Computed values

MACE-MPA-0 (machine-learned potential) predicts that trigonal Cu5Co (P-3m1, trigonal) has a Voigt–Reuss–Hill shear modulus of 52.02 GPa, a Young's modulus (Voigt–Reuss–Hill average) of 138.5 GPa, an elastic stiffness coefficient c11 of 236.7 GPa, an elastic stiffness coefficient c12 of 105.5 GPa, an elastic stiffness coefficient c13 of 75.50 GPa and an elastic stiffness coefficient c33 of 247.0 GPa.
PET-OMAD-S (machine-learned potential) gives tetragonal Al4Cu11Ag (P-4m2, tetragonal) a Voigt–Reuss–Hill shear modulus of 47.80 GPa, a Young's modulus (Voigt–Reuss–Hill average) of 127.9 GPa, an elastic stiffness coefficient c11 of 156.3 GPa, an elastic stiffness coefficient c12 of 119.0 GPa, an elastic stiffness coefficient c13 of 117.5 GPa and an elastic stiffness coefficient c33 of 161.7 GPa.
MACE-MPA-0 (machine-learned potential) gives hexagonal V2TaN3 (P-6m2, hexagonal) a Voigt–Reuss–Hill shear modulus of 98.52 GPa, a Young's modulus (Voigt–Reuss–Hill average) of 261.7 GPa, an elastic stiffness coefficient c11 of 429.3 GPa, an elastic stiffness coefficient c12 of 176.8 GPa, an elastic stiffness coefficient c13 of 147.8 GPa and an elastic stiffness coefficient c33 of 483.0 GPa.
MACE-MPA-0+D3(BJ) (machine-learned potential) predicts that orthorhombic Al4P3As (Amm2, orthorhombic) (on the lattice of Ga4P3As) has a Voigt–Reuss–Hill shear modulus of 41.68 GPa, a Young's modulus (Voigt–Reuss–Hill average) of 109.4 GPa, a ν_VRH of 0.312, a v_L (polycrystal) of 7.458 km s⁻¹, a transverse wave speed c_T in a polycrystalline solid of 3.898 km s⁻¹ and a Debye characteristic temperature from elastic data of 471.6 K.
SevenNet-l3i5 (machine-learned potential) predicts that alpha-cristobalite GeO2 (P41212) has a Voigt–Reuss–Hill shear modulus of 23.60 GPa, a Young's modulus (Voigt–Reuss–Hill average) of 50.25 GPa, an elastic stiffness coefficient c11 of 45.63 GPa, an elastic stiffness coefficient c12 of 4.12 GPa, an elastic stiffness coefficient c13 of 8.70 GPa and an elastic stiffness coefficient c33 of 38.79 GPa. Experimentally, GeO2 (amorphous) has a Young's modulus of 43 GPa. Experimentally, GeO2 (tetragonal, P42/mnm) has a shear modulus of 150 GPa (isotropic average).
MACE-MPA-0 (machine-learned potential) gives rhombohedral Cr2LaBO6 (R32, rhombohedral) (remark: not the ground state) a Voigt–Reuss–Hill shear modulus of 49.46 GPa, a Young's modulus (Voigt–Reuss–Hill average) of 133.7 GPa, an elastic stiffness coefficient c11 of 263.2 GPa, an elastic stiffness coefficient c12 of 145.7 GPa, an elastic stiffness coefficient c13 of 82.70 GPa and an elastic stiffness coefficient c33 of 220.2 GPa.
DFT-PBE predicts that tetragonal MgCaNH (I41md, tetragonal) has a Voigt–Reuss–Hill shear modulus of 54.63 GPa, a Young's modulus (Voigt–Reuss–Hill average) of 129.2 GPa, an elastic stiffness coefficient c11 of 162.2 GPa, an elastic stiffness coefficient c12 of 39.39 GPa and an elastic stiffness coefficient c13 of 32.93 GPa.
DFT (LDA) predicts that 1T-SnS2 has a Voigt–Reuss–Hill shear modulus of 26.27 GPa, a Young's modulus (Voigt–Reuss–Hill average) of 65.33 GPa, an energy difference ΔE with respect to the Fd-3m phase of -9.91 meV per atom and a ν_VRH of 0.243.
PET-OMat-S+D3(BJ) (machine-learned potential) gives MgMnSe2 (Cm) a Voigt–Reuss–Hill shear modulus of 13.32 GPa, a Young's modulus (Voigt–Reuss–Hill average) of 36.76 GPa, a ν_VRH of 0.380, a v_L (polycrystal) of 4.199 km s⁻¹, a transverse wave speed c_T in a polycrystalline solid of 1.847 km s⁻¹ and a Debye characteristic temperature from elastic data of 211.7 K.
DFT (r2SCAN) predicts that CdHgSe2 (Pmn21) has a Voigt–Reuss–Hill shear modulus of 14.26 GPa, a Young's modulus (Voigt–Reuss–Hill average) of 39.12 GPa, a ν_VRH of 0.372, a v_L (polycrystal) of 3.236 km s⁻¹, a transverse wave speed c_T in a polycrystalline solid of 1.462 km s⁻¹ and a Debye characteristic temperature from elastic data of 159.2 K.
r2SCAN+rVV10 gives trigonal Bi5SbSe3Te3 (P3m1, trigonal) a Voigt–Reuss–Hill shear modulus of 20.59 GPa, a Young's modulus (Voigt–Reuss–Hill average) of 51.49 GPa, an elastic stiffness coefficient c11 of 81.43 GPa, an elastic stiffness coefficient c12 of 22.88 GPa, an elastic stiffness coefficient c13 of 23.20 GPa and an elastic stiffness coefficient c33 of 34.59 GPa.
SevenNet-l3i5 (machine-learned potential) gives cubic GeTi2SnO6 (Fm-3m, cubic) a Voigt–Reuss–Hill shear modulus of 87.44 GPa, a Young's modulus (Voigt–Reuss–Hill average) of 228.1 GPa, an elastic stiffness coefficient c11 of 340.1 GPa, an elastic stiffness coefficient c12 of 121.7 GPa and an elastic stiffness coefficient c44 of 75.35 GPa.
PBE+D3(BJ) predicts that wurtzite CuCl (P63mc, hexagonal) has a Voigt–Reuss–Hill shear modulus of 8.26 GPa, a Young's modulus (Voigt–Reuss–Hill average) of 23.63 GPa, an elastic stiffness coefficient c11 of 64.13 GPa, an elastic stiffness coefficient c12 of 50.32 GPa and an elastic stiffness coefficient c13 of 51.44 GPa. In experiments on CuCl (F-43m), the shear modulus is 8.9 GPa and the Young's modulus is 24.8 GPa.
DFT-PBE gives CuAu-ordered GaInSb2 (P-4m2, tetragonal) (remark: doubtful) a Voigt–Reuss–Hill shear modulus of 21.45 GPa, a Young's modulus (Voigt–Reuss–Hill average) of 54.64 GPa, an elastic stiffness coefficient c11 of 69.50 GPa, an elastic stiffness coefficient c12 of 21.28 GPa, an elastic stiffness coefficient c13 of 29.49 GPa and an elastic stiffness coefficient c33 of 62.81 GPa.
DFT-PBE gives tetragonal Cd3SSe2 (I-4m2, tetragonal) a Voigt–Reuss–Hill shear modulus of 15.72 GPa, a Young's modulus (Voigt–Reuss–Hill average) of 42.50 GPa, an elastic stiffness coefficient c11 of 74.02 GPa, an elastic stiffness coefficient c12 of 28.23 GPa and an elastic stiffness coefficient c13 of 41.75 GPa.
MACE-MPA-0 (machine-learned potential) predicts that SnO2 (Pbca) has a Voigt–Reuss–Hill shear modulus of 70.05 GPa, a Young's modulus (Voigt–Reuss–Hill average) of 182.2 GPa, a ν_VRH of 0.300, a v_L (polycrystal) of 6.206 km s⁻¹, a transverse wave speed c_T in a polycrystalline solid of 3.314 km s⁻¹ and a Debye characteristic temperature from elastic data of 467.8 K. In experiments on SnO2 (P42/mnm), the shear modulus is 101.7 GPa, the Young's modulus is 262 GPa (single crystal, Voigt-Reuss-Hill average of ultrasonic elastic constants), the longitudinal speed of sound is 7.05 km/s and the Debye temperature is 555 K (single crystal, from elastic constants, from ultrasonic elastic constants). In experiments on SnO2 (rutile, P42/mnm), the Poisson's ratio is 0.294 (298 K, Hill average from single-crystal constants, ultrasonic pulse) and the transverse speed of sound is 3.84 km/s.
MEAM (force field) gives rhombohedral NiCoFe3 (R3m, rhombohedral) a Voigt–Reuss–Hill shear modulus of 62.83 GPa, a Young's modulus (Voigt–Reuss–Hill average) of 169.6 GPa, an elastic stiffness coefficient c11 of 291.5 GPa, an elastic stiffness coefficient c12 of 142.0 GPa, an elastic stiffness coefficient c13 of 125.6 GPa and an elastic stiffness coefficient c33 of 321.9 GPa.
DFT-PBEsol gives Ga2AsSb (P-4m2) (on the lattice of In2AsSb) a Voigt–Reuss–Hill shear modulus of 25.30 GPa, a Young's modulus (Voigt–Reuss–Hill average) of 54.02 GPa, an elastic stiffness coefficient c11 of 56.73 GPa, an elastic stiffness coefficient c12 of -1.22 GPa, an elastic stiffness coefficient c13 of 6.83 GPa and an elastic stiffness coefficient c33 of 49.01 GPa.
MACE-MPA-0 (machine-learned potential) gives tetragonal NiAu2Fe (P4/mmm, tetragonal) (remark: not the ground state) a Voigt–Reuss–Hill shear modulus of 50.14 GPa, a Young's modulus (Voigt–Reuss–Hill average) of 135.8 GPa, an elastic stiffness coefficient c11 of 206.8 GPa, an elastic stiffness coefficient c12 of 119.8 GPa, an elastic stiffness coefficient c13 of 138.4 GPa and an elastic stiffness coefficient c33 of 189.6 GPa.
PET-OMAD-S (machine-learned potential) predicts that rhombohedral Al2PAs (R3m, rhombohedral) has a Voigt–Reuss–Hill shear modulus of 38.70 GPa, a Young's modulus (Voigt–Reuss–Hill average) of 99.20 GPa, an elastic stiffness coefficient c11 of 136.1 GPa, an elastic stiffness coefficient c12 of 50.92 GPa, an elastic stiffness coefficient c13 of 41.27 GPa and an elastic stiffness coefficient c33 of 142.4 GPa.
PET-OMat-S (machine-learned potential) gives InGa3As2Sb2 (Amm2) a Voigt–Reuss–Hill shear modulus of 27.94 GPa, a Young's modulus (Voigt–Reuss–Hill average) of 70.11 GPa, a ν_VRH of 0.255, an empirically estimated Vickers hardness of 4.219 GPa, a v_L (polycrystal) of 4.024 km s⁻¹ and a transverse wave speed c_T in a polycrystalline solid of 2.308 km s⁻¹.
PET-OMat-S (machine-learned potential) predicts that orthorhombic SnCuNi2 (Amm2, orthorhombic) has a Voigt–Reuss–Hill shear modulus of 51.56 GPa and a Young's modulus (Voigt–Reuss–Hill average) of 138.6 GPa.
PET-MAD-S 1.6 (machine-learned potential) predicts that Al3B5Si (Amm2) has a Voigt–Reuss–Hill shear modulus of 80.42 GPa and a Young's modulus (Voigt–Reuss–Hill average) of 206.9 GPa.
PET-OMAD-S (machine-learned potential) gives monoclinic Mo5WN6 (C2/m, monoclinic) a Voigt–Reuss–Hill shear modulus of 202.8 GPa and a Young's modulus (Voigt–Reuss–Hill average) of 509.7 GPa.